Calculations on GeSi5N8 (Pm) (-2% biaxial strain in the (001) plane) with GGA-PBEsol yield a maximum first-shell Ge–neighbour separation r_max of 1.822 Å and a (001) out-of-plane strain of 1.488 %.
Calculations on BaSrF2Cl2 (Imma, No. 74) (ε = +1.5% along [001], all other strain components zero) with TPSS yield a calculated Eg of 5.93 eV.
With GGA-PBEsol, we obtain for t-ZrO2 (+1.2% [110] uniaxial strain) (remark: without LO-TO splitting) a highest optical phonon frequency at Γ of 638 cm^-1. In the lab, unstrained ZrO2 (tetragonal, P42/nmc) shows a highest zone-centre phonon of 648 cm⁻¹ (powder, Raman spectroscopy).
With GGA-PBE, we obtain for GeHfO4 (F-43m, No. 216) a longitudinal sound velocity vl (polycrystalline) of 6.002 km s⁻¹, a polycrystalline shear wave velocity of 2.308 km s⁻¹ and a θD from the mean sound velocity of 262.7 K.
With GGA-PBEsol, we obtain for Lu3TaO7 (C222_1, No. 20) an electron effective mass of 1.28 mₑ.
With GGA-PBE, we obtain for NaSnHBr2 (P4/mmm, No. 123) an atomic volume of 28.3 Å3/atom.
With GGA-PBEsol, we obtain for Mn2TeSe (P3m1, No. 156) (remark: doubtful) a D(E) averaged from about 0.2 eV below to about 0.2 eV above EF of 0.437 states/eV per atom and a spin polarization near EF of -49.57 %.
With rev-vdW-DF2, we obtain for GeSc4Te7 (P-3m1) (-0.8% biaxial strain in the (0001) plane) an electron effective mass of 0.56 mₑ.
With PBE+D3(BJ), we obtain for TiSn2S6 (P-3m1) a ΔHf of -0.79 eV/atom.
Calculations on InGa3As2Sb2 (Amm2, No. 38) with PET-OMat-S (machine-learned potential) (remark: without LO-TO splitting) yield a highest optical phonon frequency at Γ of 219 cm^-1.
With GGA-PBE, we obtain for WO3 (Pm-3m) (-2% uniaxial strain along [110]) (remark: doubtful) an orientationally averaged effective hole mass (harmonic average) of 1.721 mₑ.
Calculations on CoNiSiS4 (Cm, No. 8) with GGA-PBEsol yield a D(E) averaged from about 0.2 eV below to about 0.2 eV above EF of 0.472 states/eV per atom.
With PET-OMat-S (machine-learned potential), we obtain for PtRuGeSi (P4mm) a ΔHf of -0.34 eV/atom.
Calculations on TaMoN2 (P-6m2, No. 187) (at 6 GPa) with GGA-PBEsol yield a D(E) averaged from about 0.2 eV below to about 0.2 eV above EF of 0.433 states/eV per atom and an avg. Fermi velocity vF of 5.027 10⁵ m/s.
With HSE06@PBE, we obtain for spinel ZnGa2O4 (+2% [111] uniaxial strain) a calculated min. direct gap of 4.308 eV.
Calculations on Cd2AsCl (P3m1) with SevenNet-0 (machine-learned potential) yield an elastic stiffness c44 of 4.78 GPa.
With r²SCAN, we obtain for SrBiO3 (P2_1/c, No. 14) (+4.5% (001) biaxial strain) a unit-cell parameter a of 6.226 Å, a lattice parameter b of 6.416 Å, a lattice parameter c of 10.41 Å, a ρ of 6.934 g/cm³, a mean NN distance of 2.258 Å and a distance from bismuth to the closest atom in its first coordination shell of 2.109 Å. When SrBiO3 (P21/c) is measured, a = 5.948 Å (diffraction refinement in P21/n, on the paper's own axes).
With GGA-PBEsol, we obtain for W2MoSi6 (C222, No. 21) a Hill-averaged shear modulus GH of 158.9 GPa, a modulus of elasticity (Hill average) of 387.6 GPa, a polycrystalline Poisson's ratio ν (Hill average) of 0.220, a longitudinal sound velocity vl (polycrystalline) of 7.095 km s⁻¹, a polycrystalline shear wave velocity of 4.253 km s⁻¹ and a θD from the mean sound velocity of 591.6 K.
With GGA-PBE, we obtain for Co2Ag2Al3 (Cm, No. 8) (+1% [001] uniaxial strain) a unit-cell parameter a of 11.44 Å, a lattice parameter b of 2.844 Å, a lattice parameter c of 6.879 Å, a ρ of 6.656 g/cm³, a mean NN distance of 2.490 Å and a distance from silver to the closest atom in its first coordination shell of 2.599 Å.
Calculations on SrPbTi2O6 (I-42m, No. 121) with vdW-DF-cx yield a calculated min. direct gap of 2.005 eV.
With GGA-PBE, we obtain for Ga6BSi2 (P-62m, No. 189) a ρ of 5.414 g/cm³, a mean NN distance of 2.599 Å, a unit-cell parameter a of 6.972 Å, a lattice parameter c of 3.536 Å and an avg. 1NN shell distance (Ga site) of 2.839 Å.
With AM05, we obtain for Na3As (P6_3/mmc, No. 194) (remark: doubtful: it includes the strain energy of another functional's geometry) a ΔHf of -0.36 eV/atom. Experiment gives it a formation enthalpy of -217.7 kJ/mol.
With r²SCAN, we obtain for AgCoSn (I4/mmm, No. 139) (remark: doubtful) an atomic volume of 17.4 Å3/atom.
With GGA-PBEsol, we obtain for Na2ClI (R-3m) an atomic volume of 27.9 Å3/atom.
Calculations on NbSe2Br2 (C2/m, No. 12) with GGA-PBE yield an orientationally averaged effective hole mass (harmonic average) of 1.673 mₑ.
With BLYP, we obtain for B2 YAu (Pm-3m, No. 221) an atomic volume of 23.8 Å3/atom. Measurements on it find a volume of 22.54 Å³/atom (diffraction).
Calculations on InN ((0001) in-plane biaxial strain of +2.4%, no out-of-plane cell relaxation) with SCAN yield a strain energy Es of 15.80 meV/atom and an avg. in-plane stress (+ = tension) of 7.555 GPa.
With PW91, we obtain for BP (F-43m, No. 216) (at the lattice parameters of BAs) an electron effective mass of 0.32 mₑ. When unstrained BP (zincblende, F-43m) is measured, the electron mass is 0.67 m_e (300 K).
Calculations on ScAl3N4 (Pm-3m) with r²SCAN yield a frequency of the lowest Γ-point optical mode (negative values denote imaginary frequencies) of 260.8 cm^-1, an average high-frequency dielectric constant of 5.961, a directionally averaged long-wavelength refractive index of 2.442 and an optical birefringence (extraordinary minus ordinary) of 0.000.
Calculations on LaHg2 (P6/mmm, No. 191) (-3% (0001) biaxial strain) with PET-OMat-S (machine-learned potential) yield a strain energy Es of 13.34 meV/atom and an avg. in-plane stress (+ = tension) of -2.611 GPa.
With LDA, we obtain for 4H-Ge (+3% (10-10) biaxial strain) a strain energy Es of 19.20 meV/atom and an avg. in-plane stress (+ = tension) of 4.465 GPa.
Calculations on rock-salt ScP (Fm-3m, No. 225) with GGA-PBEsol (remark: without LO-TO splitting) yield a highest optical phonon frequency at Γ of 322 cm^-1.